- CdCrF6 in R-3, rhombohedral: HSE06 calculated energy gap 3.25 eV
- Rb2LiNiF6 in Fm-3m, spins alternating (001) planes: PBEsol+SOC magnetization M 0.00 μ_B/atom
- Rh4CuAl3 in Pmmm, orthorhombic, at 4.5 GPa: PBEsol D(E) averaged from about 0.2 eV below to about 0.2 eV above EF 0.413 states/eV per atom
- CdCoO2 in P4/mmm: PBEsol E_f -0.62 eV atom⁻¹
- Ni2RhAl3 in P3m1, trigonal: RPA@PBEsol (remark: doubtful: it includes the strain energy of another functional's geometry) E_f -0.30 eV atom⁻¹
- TaNbC2 in P-3m1, trigonal: r2SCAN (remark: doubtful) D(E) averaged from about 0.2 eV below to about 0.2 eV above EF 0.466 states/eV per atom
- YPd4Cu2Si in R-3m, rhombohedral, +0.75% (0001) biaxial strain: HSE06 calculated energy gap 0.00 eV
- InGa3S4 in R3m, at 8 GPa: r2SCAN+D3(BJ) cell volume per atom 19.7 Å3/atom
- PuCo2 in Fd-3m, cubic: PBEsol+SOC (remark: doubtful) magnetization M 0.99 μ_B/atom
- ZrAl2N in Cmmm, orthorhombic: PBEsol frequency of the lowest Γ-point optical mode (negative values denote imaginary frequencies) 191.6 cm^-1
- CeGa in Cmcm, orthorhombic, -2% (001) biaxial strain: LDA+SOC D(E) averaged from about 0.2 eV below to about 0.2 eV above EF 4.046 states/eV per atom, largest atomic spin magnetic moment 0.525 μ_B, highest atom-resolved orbital moment mL in absolute value 0.340 μ_B
- Al6C3N2 in R-3m, at 12 GPa: HSE06 (remark: doubtful: the gap is so narrow that the bands may be crossed or inverted) calculated min. direct gap 0.941 eV
- ZrSn4S7Se3 in P3m1, trigonal: r2SCAN+rVV10 cell volume per atom 23.9 Å3/atom
- Sc2GeTe in I-42d: r2SCAN+D3(BJ) E_f -0.66 eV atom⁻¹
- C8H6N2O2Se4 in P-1, triclinic: r2SCANh calculated energy gap 1.30 eV
- Pb2HgSnS4 in R-3m, rhombohedral: evGW@r2SCAN calculated energy gap 0.64 eV
- CuMoO4 in C2/c, monoclinic: r2SCAN+rVV10 cell volume per atom 11.6 Å3/atom; vs experiment: CuMoO4 (P-1): volume = 11.13 Å³/atom (diffraction)
- TlGaF6 in R-3, +1.5% biaxial strain in the (0001) plane: GW (G0W0@HSE06) calculated min. direct gap 6.847 eV
- Li5HF4 in R-3m, rhombohedral, +4.5% (0001) biaxial strain: r2SCAN cell volume per atom 8.5 Å3/atom
- Mg2Mn2S3Te in Cm, monoclinic, 120° spiral magnetic order: PBEsol largest atomic spin magnetic moment 4.147 μ_B, relative total energy (ferromagnetic start = 0) -204.7 meV per Mn atom
- Ta2RuPt in Cmmm, orthorhombic: SevenNet-0 (machine-learned potential) E_f -0.47 eV atom⁻¹
- Ti4WCu3 in P4/mmm, -3% biaxial strain in the (100) plane: EAM (force field) cell volume per atom 15.0 Å3/atom
- Mo3Pt2NiSi3 in P3m1, trigonal: r2SCAN E_f 0.04 eV atom⁻¹
- TeSe in P63/mmc: r2SCAN cell volume per atom 26.6 Å3/atom
- MnRu5Ga4 in P4/mmm, tetragonal: BEEF-vdW E_f -0.25 eV atom⁻¹
- C26H26S2 in P-1, triclinic, at 2 GPa: HSE06+D3(BJ) (remark: doubtful: the cell isn't fully relaxed) calculated min. direct gap 3.006 eV, hole effective mass mh* harmonically averaged over directions 1.450 m0
- AgAl2S4 in P-42m, tetragonal: r2SCAN+D3(BJ)-ATM cell volume per atom 21.6 Å3/atom
- Cd4MnS4Se in I-4, tetragonal, in the ferromagnetic phase: HSE06 calculated energy gap 1.87 eV
- Li2CdSiS2Se2 in Fmm2, orthorhombic: OFR2 cell volume per atom 21.7 Å3/atom
- Hf5Mn4Cu in P4/mmm, tetragonal, -2.4% axial strain in the [110] direction: SOGGA D(E) averaged from about 0.2 eV below to about 0.2 eV above EF 1.048 states/eV per atom, spin polarization near the Fermi level -37.72 %, largest atomic spin magnetic moment 0.907 μ_B
- Ti2Co2Al in Immm: HSE06 cell volume per atom 13.4 Å3/atom
- CuAgAl2S2Te2 in C2, monoclinic, P1 site ordering, fraction of unlike pairs = 50%: PBEsol E_f -0.49 eV atom⁻¹